Computed values

SevenNet-0 (machine-learned potential) predicts that orthorhombic Ni3Co3Fe2 (No. 47) ((001) biaxial strain, ε = +3%) has a volume of 11 Å³/atom.

PET-OMat-S+D3(BJ) (machine-learned potential) predicts that tetragonal WHfO5 (No. 107) has a lowest optical phonon at the zone centre (negative if imaginary) of -176.4 cm⁻¹.

PBEsol+D3(BJ) predicts that Janus SnSSe (No. 156) (under biaxial strain of +1% in the (0001) plane, other dimensions fixed) has a hole mass (harmonic mean over directions) of 0.538 m_e, an energy relative to the unstrained cell of 1.957 meV/atom and a mean in-plane stress, positive in tension of 1.566 GPa.

AM05 predicts that orthorhombic SrSbBr (No. 43) has a volume of 34 Å³/atom.

HSEsol+SOC gives rhombohedral BTaC2 (No. 160) a calculated smallest direct gap of 0.758 eV.

As measured, RbBr (Fm-3m) has an electronic permittivity of 2.34 (NaCl type) and a refractive index of 1.5528 (NaCl structure, at 589 nm, 298 K). RPBE predicts that B1 RbBr has a mean electronic relative permittivity of 2.298, a long-wavelength refractive index (mean over directions) of 1.516 and a birefringence (extraordinary less ordinary index) of 0.000.

MACE-MPA-0 (machine-learned potential) predicts that tetragonal TaScCa2O6 (No. 87) (remark: without LO-TO splitting) has a top optical phonon of 821 cm-1.

DFT-PBE gives monoclinic Zr2N2O (No. 9) (lattice parameters set to Ti2N2O values) a mean distance to the nearest neighbour of 1.957 Å and a mean distance from the Zr site to its first shell of neighbours of 2.055 Å.

Measurements on GaPtLi2 (F-43m) find a volume of 13.97 Å³/atom (diffraction). r²SCAN+rVV10 predicts that cubic GaPtLi2 (No. 216) has a volume of 13 Å³/atom.

SevenNet-l3i5 (machine-learned potential) predicts that tetragonal TaHfC2 (No. 123) has a volume of 12 Å³/atom.

PET-OMat-S (machine-learned potential) predicts that Ru3Co2NiAl6 (Cmmm) has a lowest optical phonon at the zone centre (negative if imaginary) of 110.2 cm⁻¹.

DFT-PBEsol gives monoclinic InScN2 (No. 8) a calculated band gap of 1.4 eV.

DFT (r2SCAN) predicts that a sheet of Zn3CdBr8 (on the lattice of Zn3CoBr8) has an ionization energy of 7.3 eV.

DFT-PBEsol gives tetragonal Pt6FeMn (No. 123) ((100) biaxial strain, ε = +0.5%) a largest spin moment on one atom of 3.735 μB.

DFT (LDA) gives orthorhombic Al3B5C (No. 38) (under biaxial strain of +3% in the (001) plane, other dimensions fixed) a density of states within about 0.2 eV of the Fermi level of 0.184 states/eV per atom.

PW91 predicts that rhombohedral CdPbS2 (No. 160) (under an applied pressure of 6 GPa) has a calculated band gap of 0.8 eV.